Calculated properties

Within PBE+D3(BJ), NiIrCl₆ in C2 is found to have a ρ_calc of 4.458 g cm⁻³, a mean nearest-neighbour (NN) spacing of 2.334 Å, a length of lattice vector a of 5.968 Å, a lattice parameter b of 10.34 Å, a cell length c of 5.933 Å and a ∠(a, c) of the conventional cell of 109.3 °.

Y₂Sc₃N₅ in R-3m (-1.5% biaxial strain in the (0001) plane) was studied in PBE, where its volume per atom equals 12.5 A^3/atom.

Within MACE-MPA-0 (machine-learned potential), Sc₃GaO₆ in R32 (R32 order with 38% unlike pairs) is found to have an energy difference ΔE with respect to the R3 ordered configuration of 0.316 meV/atom.

When FeWO4 (P2/c) is measured, the ordered moment is 4.75 μB (for Fe, at 30 K, by neutron diffraction, on a powder). ferberite (iron tungstate) in P2/c (-1.6% uniaxial strain along [001]) was studied in PBE, where its DOS near EF (about ±0.4 eV) equals 0.446 states/eV per atom, its spin polarization near EF equals -99.88 %, its highest spin moment of any atom equals 3.567 μ_B, its strain energy per atom equals 1.958 meV/atom and its axial stress under uniaxial loading (tensile positive) equals -3.307 GPa.

Within MACE-MPA-0 (machine-learned potential), Fe6CoPd5 in P4/mmm is found to have a bulk modulus K of 169 GPa.

Within LDA, RuCo4Ni2 in Cm (-1.6% biaxial strain in the (010) plane) is found to have a DOS near EF (about ±0.2 eV) of 1.424 states/eV per atom, a spin polarization near EF of -19.17 % and a highest spin moment of any atom of 1.334 μ_B.

Si₆Ge₅Sn in Cm was studied in PET-OMAD-S (machine-learned potential), where its volume per atom equals 22.1 A^3/atom.

Within LDA, MgCd2Zn3O6 in P3m1 (remark: doubtful: the gap is so narrow that the bands may be inverted) is found to have a hole effective mass mh* harmonically averaged over directions of 0.412 m_e.

Within PBEsol, a two-dimensional crystal of BiSbSe₂Te (+2.25% biaxial strain in its plane) is found to have a mean nearest-neighbour (NN) spacing of 2.906 Å, a separation of the outermost nuclei along the surface normal of 7.013 Å, a d_min(Sb–first shell) of 2.822 Å and a longest Sb bond length in the first coordination shell of 3.149 Å.

Experimentally, unstrained Tl3AsS3 (R3m) has a highest zone-centre phonon of 357 cm⁻¹ (powder, 77 K, infrared absorption). Tl₃AsS₃ in R3m (-2% biaxial strain in the (11-20) plane) was studied in PBEsol (remark: without LO-TO splitting), where its highest-frequency Γ mode without LO–TO splitting equals 343 cm⁻¹.

Experiment gives KZnF3 (Pm-3m) a shear modulus of 39.2 GPa (Voigt average of measured elastic constants), a C11 of 134.5 GPa, a C12 of 52.7 GPa, a C44 of 38.1 GPa and a Poisson's ratio of 0.289 (perovskite, 295 K, Hill average of measured single-crystal constants, ultrasonic pulse). perovskite potassium zinc fluoride in Pm-3m was studied in PET-OMat-S (machine-learned potential), where its polycrystalline shear modulus in the Voigt-Reuss-Hill approximation equals 32.42 GPa, its E_Hill equals 84.35 GPa, its C11 equals 118.0 GPa, its C12 equals 46.91 GPa, its C44 equals 30.48 GPa and its VRH Poisson's ratio equals 0.301.

ordered Ta₀.₂₅Nb₀.₇₅C in P-6m2 was studied in PBE (remark: doubtful), where its DOS near EF (about ±0.2 eV) equals 0.431 states/eV per atom.

Be2C in Fm-3m (+3% uniaxial strain along [110]) was studied in GW (G0W0@PBE), where its calculated band gap equals 1.70 eV.

InSe (indium monoselenide) in Pnnm was studied in WC, where its volume per atom equals 25.8 A^3/atom.

In the lab, unstrained CuS (P63/mmc) shows a volume of 16.96 Å³/atom (295 K, diffraction). Within PBE, CuS (copper(II) sulfide) in P4₂/mmc (-1% uniaxial strain along [110]) is found to have a volume per atom of 18.4 A^3/atom.

A two-dimensional crystal of ordered In₀.₅Ga₀.₅Te was studied in PBEsol (remark: doubtful), where its IP equals 5.38 eV.

Within PBEsol+D3, Cs₂Sr₂Cl₃Br₃ in P-4m2 (remark: doubtful) is found to have a hole effective mass mh* harmonically averaged over directions of 2.041 m_e.

Within r2SCAN, In6Ga2Te7S in Amm2 (+2% uniaxial strain along [100]) (remark: doubtful: the gap is so narrow that the bands may be crossed or inverted) is found to have a calculated band gap of 0.09 eV.

NbAsO5 in P4/nmm (+2% uniaxial strain along [110]) was studied in RPBE (remark: doubtful), where its hole effective mass mh* harmonically averaged over directions equals 2.137 m_e.

ordered Ta₀.₅Nb₀.₅N in P-6m2 was studied in revTPSS (remark: doubtful: it includes the strain energy of another functional's geometry), where its enthalpy of formation equals -1.17 eV per atom.

Cd3Hg2S5 in I-4m2 was studied in CHGNet 0.3.0+D3(BJ) (machine-learned potential), where its volume per atom equals 25.6 A^3/atom.

Within r2SCAN, CuIn2SnO6 in P-6m2 (remark: doubtful: it includes the strain energy of another functional's geometry) is found to have an enthalpy of formation of -1.44 eV per atom.

wurtzite gallium nitride (-3% biaxial strain in the (11-20) plane) was studied in PBE, where its strain perpendicular to the (11-20) plane equals 2.114 %.

Within PBEsol, Nb3V2N5 in I4/mmm (-0.5% biaxial strain in the (001) plane) is found to have a length of lattice vector a of 3.012 Å, a cell length c of 21.44 Å, a ρ_calc of 7.694 g cm⁻³, a mean nearest-neighbour (NN) spacing of 2.100 Å, a d_min(Nb–first shell) of 2.130 Å and a longest Nb bond length in the first coordination shell of 2.259 Å.

Within PW91, a two-dimensional crystal of ordered ZrS₀.₅Se₁.₅ is found to have a calculated band gap of 0.87 eV.

YInN₂ in R-3m was studied in PBEsol, where its volume per atom equals 13.5 A^3/atom.

Experiment gives unstrained CrSBr (orthorhombic layered van der Waals, Pmmn) a saturation moment per atom of 0.9167 μB (single crystal, in a saturating field, magnetization). CrSBr (chromium sulfide bromide) in Pmmn (+1.6% uniaxial strain along [001]) was studied in rev-vdW-DF2, where its total magnetic moment per atom equals 1.00 μ_B/atom.

A two-dimensional crystal of ZrSSe was studied in HSE06, where its calculated band gap equals 1.32 eV.

Within PBEsol, D03 Ni₃Sn is found to have a DOS near EF (about ±0.2 eV) of 0.677 states/eV per atom and an average band velocity magnitude at EF of 4.812 10⁵ m/s.

Within r2SCAN, FePdSi4 in R-3m is found to have a length of lattice vector a of 3.749 Å, a cell length c of 20.94 Å, a ρ_calc of 5.367 g cm⁻³, a mean nearest-neighbour (NN) spacing of 2.303 Å, a d_min(Si–first shell) of 2.224 Å and a longest Si bond length in the first coordination shell of 2.731 Å.

Within PBE, MgCd₂ZnO₄ in P3m1 (remark: doubtful: it includes the strain energy of another functional's geometry) is found to have an enthalpy of formation of -1.52 eV per atom.

ordered Mg₀.₆Zn₀.₄O in R-3m was studied in vdW-DF-cx, where its volume per atom equals 9.7 A^3/atom.